Simulation summary

InGaNAs (R3m, #160) by MACE-MPA-0 (machine-learned potential) → volume per atom 19.5 A^3/atom
GaBP2 (R3m, #160) by PBE → incompressibility 103 GPa
Ga2AlAs3 (P3m1), +2.4% biaxial strain in the (0001) plane by HSE06 → calculated smallest direct gap 1.089 eV
Zn2SbBr (R3m, #160) by PBE+D3(BJ) → N(E) within ~0.2 eV of EF 0.138 states/eV per atom
alpha-SrSi2 by PBE → volume per atom 23.5 A^3/atom; vs measured: volume = 23.04 Å³/atom (diffraction)
HfTiS4 (I41/amd, #141) by MACE-MPA-0+D3(BJ) (machine-learned potential) → volume per atom 21.8 A^3/atom
AlB2-type ScB2, under uniaxial strain of -0.5% in the [1-100] direction by PBEsol → a-axis lattice constant 3.114 Å, lattice parameter c 3.482 Å, calculated density 3.770 g/cm^3, average nearest-neighbour interatomic distance 2.031 Å, minimum first-shell distance around B 1.795 Å, distance from B to its farthest first-shell neighbor 1.803 Å; vs measured: unstrained ScB2 (P6/mmm): a = 3.15, c = 3.504 Å (single crystal, 213 K, single-crystal X-ray diffraction), density = 3.667 g/cm³ (X-ray density)
ScRuFe2O6 (R3) by SevenNet-l3i5 (machine-learned potential) → wavenumber of the lowest-lying optical phonon at the Brillouin zone centre (negative if imaginary) 134.9 cm-1
FeCl2 (P42/mnm, #136), -2.4% isotropic strain within the (001) plane by LAK (remark: not the ground state) → net magnetic moment μ 1.33 Bohr magnetons per atom; vs measured: unstrained FeCl2 (R-3m): saturation moment per atom = 1.467 μB (single crystal, in a saturating field, 4.2 K, saturation magnetisation above the metamagnetic transition)
LaAgO2 (P-6m2, #187), (0001) biaxial strain, ε∥ = -4.5%, ε⊥ = 0 by PBEsol → Fermi-level density of states 0.045 states/eV per atom, energy difference ΔE with respect to the unstrained lattice 58.81 meV per atom, mean in-plane stress σ∥ (positive = tensile) -13.59 GPa
GeBiSbS4, sheet, under an in-plane biaxial strain of +0.5% by LDA → energy difference ΔE with respect to the unstrained lattice 0.423 meV per atom, avg. in-plane σ2D (tension > 0) 0.728 N/m
Rb4STe (R-3m, #166) by r²SCAN → a-axis lattice constant 5.778 Å, lattice parameter c 28.30 Å, calculated density 3.054 g/cm^3, average nearest-neighbour interatomic distance 3.433 Å
Fe4PtNi3 (C2/m, #12), +1.5% isotropic strain within the (001) plane by PBE → volume per atom 12.2 A^3/atom
tetragonal PbTiO3 (P4mm) by PBEsol (remark: doubtful) → static k value 77.7; vs measured: static permittivity = 200 (perovskite, approximate value)
B2NP (P-6m2, #187) by GFN1-xTB (tight binding) (remark: doubtful: it relaxed to a cell whose proportions differ from the given one's by over 8%) → incompressibility 108 GPa
GeC3O8 (C2, #5), (001) biaxial strain, ε∥ = +4.5%, ε⊥ = 0 by r²SCAN (remark: doubtful) → energy difference ΔE with respect to the unstrained lattice 21.10 meV per atom